DFT results

Q: What does TPSS give for AlB2N2P (P3m1)?
A: The atomic volume is 9.5 Å3/atom.

Task: estimate the DFT (r2SCAN) result for β-beryllia.
Answer: atomic volume 7.1 Å3/atom
In experiments on it, the volume is 6.97 Å³/atom (diffraction).

Task: estimate the AM05 result for cubic BaNbS3 (#221) (+1% biaxial strain in the (001) plane).
Answer: atomic volume 23.0 Å3/atom

Q: What does MACE-MPA-0 (machine-learned potential) give for triclinic Cu2CdSnSeTe3 (#1)?
A: The atomic volume is 29.8 Å3/atom.

Task: estimate the vdW-DF-cx result for simple hexagonal Si (P6/mmm) (started as P6/mmm).
Answer: atomic volume 15.3 Å3/atom
Experimentally, Si (Fd-3m) has a volume of 20.02 Å³/atom (diffraction).

Task: estimate the OFR2 result for monoclinic PdPt4 (#12).
Answer: atomic volume 15.0 Å3/atom

Task: estimate the PET-MAD-S 1.6 (machine-learned potential) result for Hf2CSe MAX phase (+1.6% biaxial strain in the (0001) plane).
Answer: atomic volume 16.2 Å3/atom

Q: What does DFT (r2SCAN) give for cubic Cu3SbS4 (#215) (-2% biaxial strain in the (110) plane)?
A: The atomic volume is 20.9 Å3/atom.
Experimentally, unstrained Cu3SbS4 (I-42m) has a volume of 19.55 Å³/atom (diffraction).

Q: What does MEAM (force field) give for orthorhombic V2Pt3 (#71) (+1.5% biaxial strain in the (100) plane)?
A: The atomic volume is 14.5 Å3/atom.

Task: estimate the hybrid DFT (HSE06) result for monoclinic Zr2Nb2Cr6CoNi (#10).
Answer: atomic volume 13.8 Å3/atom

Task: estimate the OFR2 result for cubic Cu7Cd (#225) (at 5 GPa).
Answer: atomic volume 12.0 Å3/atom

Q: What does DFT (r2SCAN) give for TaSiC2 (P3m1) (-0.8% biaxial strain in the (0001) plane)?
A: The atomic volume is 12.2 Å3/atom.

Q: What does DFT (PBEsol) give for tetragonal WNi4 (#87) (+1.2% uniaxial strain along [110])?
A: The atomic volume is 11.3 Å3/atom.
In the lab, unstrained WNi4 (I4/m) shows a volume of 11.67 Å³/atom (diffraction).

Q: What does rVV10 give for triclinic C4H4O2 (#2) (at 1 GPa)?
A: The atomic volume is 9.2 Å3/atom.
Measurements on C4H4O2 (P-1) at ambient pressure find a volume of 9.67 Å³/atom (298 K, diffraction).

Task: estimate the DFT (r2SCAN) result for Cu2ZnSnS4 (I-42m) (+1.5% uniaxial strain along [110]).
Answer: atomic volume 19.9 Å3/atom
Experimentally, unstrained Cu2ZnSnS4 (I-4) has a volume of 20.02 Å³/atom (293 K, diffraction).

Task: estimate the PET-OMat-S (machine-learned potential) result for rhombohedral Co2AuSn4 (#166).
Answer: atomic volume 19.9 Å3/atom

Task: estimate the EAM (force field) result for monoclinic Pt2NiCu3 (#12).
Answer: atomic volume 12.1 Å3/atom

Q: What does DFT (r2SCAN) give for tetragonal La2CoIr3B4C2 (#134)?
A: The atomic volume is 12.8 Å3/atom.

Q: What does DFT (PBEsol) give for AlSb (Cmcm)?
A: The atomic volume is 22.9 Å3/atom.
In experiments on AlSb (F-43m), the volume is 28.86 Å³/atom (diffraction).

Task: estimate the rev-vdW-DF2 result for rhombohedral PtSSe (#166) (R-3m order with 25% unlike pairs).
Answer: atomic volume 20.2 Å3/atom

Q: What does DFT (r2SCAN) give for rhombohedral Ba2CoB2O6 (#166) (+3.6% biaxial strain in the (0001) plane)?
A: The atomic volume is 12.9 Å3/atom.

Task: estimate the DFT (PBEsol) result for Ni4CuAgIn6 (P2/m) (+2.4% uniaxial strain along [100]).
Answer: atomic volume 18.0 Å3/atom

Q: What does r2SCAN+D3(BJ) give for Bi2Al2Te3S3 (Pm)?
A: The atomic volume is 26.7 Å3/atom.

Q: What does DFT (r2SCAN) give for orthorhombic YbCoIn2 (#63)?
A: The atomic volume is 20.5 Å3/atom.

Q: What does MACE-MPA-0 (machine-learned potential) give for trigonal PdAu2In (#156)?
A: The atomic volume is 18.7 Å3/atom.

Q: What does DFT-LDA give for tetragonal BaRhIrSi2 (#119)?
A: The atomic volume is 19.1 Å3/atom.

Q: What does DFT (PBEsol) give for tetragonal LaZnNb2O7Cl (#123)?
A: The atomic volume is 14.6 Å3/atom.

Task: estimate the DFT (PBEsol) result for tetragonal MgCdZn2Se4 (#119).
Answer: atomic volume 19.9 Å3/atom

Task: estimate the MACE-MPA-0 (machine-learned potential) result for orthorhombic ordered MgSb0.5As1.5 (#36) (at 1.5 GPa).
Answer: atomic volume 27.7 Å3/atom

Task: estimate the DFT (r2SCAN) result for SnGeTe2 (P4/mmm).
Answer: atomic volume 29.5 Å3/atom

Task: estimate the BEEF-vdW result for monoclinic Zr2Pt2Te3Se5 (#6).
Answer: atomic volume 28.1 Å3/atom

Q: What does DFT (r2SCAN) give for GaB4Sb3P2 (R3m)?
A: The atomic volume is 17.9 Å3/atom.